When Na2O (P-3m1) is calculated with HSE06, the computed minimum direct energy gap is 1.878 eV.
In experiments on BaSnO3 (cubic perovskite, Pm-3m), the smallest direct gap is 3.57 eV (single crystal, 300 K, STEM-EELS). We ran HSE06 on BaSnO3 (#12) and found that its computed minimum direct energy gap is 4.002 eV.
When LaScCu2O4 (P-3m1) (on the lattice of YScCu2O4) is calculated with HISS+SOC, the computed minimum direct energy gap is 4.005 eV.
When AlGaSb2O8 (#3) (+1% equibiaxial strain in (001), other strain components zero) is calculated with HSE06, the computed minimum direct energy gap is 3.514 eV.